First-principles data

With DFT-r2SCAN, we obtain for the (101) surface of Na2Ba3Ca5B6N12 (P2/m) (remark: may be polar) an E_surf of 1.12 J/m^2.

Calculations on GePtY (Pnma) with DFT-r2SCAN yield a net magnetization of 0.00 Bohr magnetons per atom.

With DFT-r2SCAN, we obtain for the (112) facet of Al6P4Se8SiZn3 (I-4) an E_surf of 0.76 J/m^2.

Calculations on KBaInP2 (Pbcm) with DFT-HSE06 yield a calculated direct band gap of 1.76 eV.

Calculations on La2O5Ti (Pnma) with DFT-r2SCAN yield a mass density of 5.44 g/cm^3, an energy above the convex hull of competing phases of -24 meV/atom and an atomization energy per atom of 7.02 eV/atom. When it is measured, the density is 5500 kg/m³.

With DFT-HSE06, we obtain for (NH4)3CsSn4F12 (P1) a calculated direct band gap of 4.35 eV and a calculated band gap in the presence of spin-orbit coupling of 4.32 eV.

Calculations on AuBaSb (P63/mmc) with DFT-r2SCAN yield a modulus of rigidity (G) of 30 GPa and an elastic modulus of 74 GPa.

With HSE06 with spin-orbit coupling, we obtain for Bi2KNaTe4 (R-3m) a calculated band gap Eg of 0.76 eV.

Calculations on the (112) facet of CeGe3Ni (I4mm) with DFT (LDA) yield an E_surf of 1.10 J/m^2.

With DFT-r2SCAN, we obtain for the (100) facet of CuO8Sc5 (F-43m) an E_surf of 0.77 J/m^2.

Calculations on B2HfO5 (Pbcn) with DFT-r2SCAN yield a bulk modulus of 83 GPa. When B2HfO5 (P21/c) is measured, the bulk modulus is 223 GPa (single crystal, synchrotron single-crystal X-ray diffraction in a diamond anvil cell).

With DFT-r2SCAN, we obtain for GeLu7Nb7O32W (P2) a mass density of 7.67 g/cm^3 and an atomization energy per atom of 6.93 eV/atom.

With r2SCAN+U+rVV10, we obtain for MoO7ReTl (Cmc21) a net magnetization of 0.00 Bohr magnetons per atom.

With DFT-r2SCAN, we obtain for Nb10O23 (C2/m) a bulk modulus of 188 GPa.

Calculations on Li3CuCd6 (P21/m) with r2SCAN+rVV10 yield a modulus of rigidity (G) of 17 GPa and an elastic modulus of 47 GPa.

Calculations on Gd2H2KS2 (R-3m) with DFT-r2SCAN yield a ΔEf of -1.51 eV/atom.

Calculations on AuO2 (P42/mnm) with r2SCAN+rVV10 yield a ΔEf of 0.06 eV/atom.

Calculations on Cs2PdI2Cl4 (I4/mmm) with HSEsol yield a net magnetization of 0.00 Bohr magnetons per atom.

Calculations on NaV11S2 (P4/mmm) with DFT-r2SCAN yield a V/N of 14.0 Å³/atom.

With an optimally tuned hybrid (PBE-based), we obtain for Br2Cl6I3Sb (P-1) a tuned amount of Fock exchange in the short range of 41.1 % and a ⟨r²⟩ − ⟨r⟩² of the Wannier function used for tuning of 2.11 Å².

Calculations on BiGa3Ge11TeZr8 (Amm2) with DFT-r2SCAN yield a Wulff area ratio A_{hkl}/A_total for the dominant form of 88 %.

Calculations on GeSSeSn (Pmc21) with optB86b-vdW yield a mass density of 5.28 g/cm^3 and an energy above the convex hull of competing phases of 3 meV/atom.

With r2SCAN+D4, we obtain for the (0001) surface of TeI (P-3m1) an E_surf of 0.07 J/m^2.

With r2SCAN+rVV10, we obtain for orthorhombic inverse perovskite OSiSr3 a V/N of 25.3 Å³/atom. Experimentally, it has a volume of 25.54 Å³/atom (diffraction).